A substitutional Te impurity at the S site (Te_S) (site 4 of 6) in ZrSn₄S₆Se₄ (space group P3m1) (sublattice concentration 1/18) was studied in DFT-LDA, where its theoretical largest E_g near the Fermi energy equals 0.452 eV and its theoretical energy of the lowest unoccupied state relative to the highest occupied state equals 0.452 eV.
A substitutional Pt impurity at the Ge site (Pt_Ge) (site 2 of 2) in Pd₂Ge (space group P31m) (sublattice concentration 1/9) was studied in r2SCAN meta-GGA, where its average DOS within approximately ±0.4 eV of the Fermi level equals 0.355 states/eV per atom.
Within r2SCAN meta-GGA, the (100) surface of Ti5Pd (space group Cmmm) (6.6 Å film) is found to have a surface energy σ of 1.95 J m⁻².
EuPt₂ (space group Fd3̄m) was studied in r2SCAN meta-GGA, where its average DOS within approximately ±0.4 eV of the Fermi level equals 2.349 states/eV per atom, its DOS spin polarization near E_F equals 78.35 % and its maximum atom-resolved spin moment equals 6.497 μ_B. As measured, EuPt2 (Fd-3m) has an ordered moment of 7 μB (single crystal, for Eu, magnetization).
ZrNAt (space group Pmmn) was studied in r²SCAN+D3(BJ), where its average volume per atom equals 25.3 Å^3/atom.
lithium alanate(001) surface (space group I4₁/a) (slab thickness = 5.2 Å) was studied in rev-vdW-DF2, where its electron affinity χ equals 2.21 eV.
HfZrS₂Te₂ (space group P2/m) was studied in HISS+SOC, where its theoretical bandgap equals 0.00 eV.
A neutral In-site vacancy (V_In) (site 5 of 6) in In₆GaTe₄Se₃ (space group Cm) (simulation box of 42 atoms) was studied in HSE12s, where its average DOS within approximately ±0.4 eV of the Fermi level equals 0.301 states/eV per atom.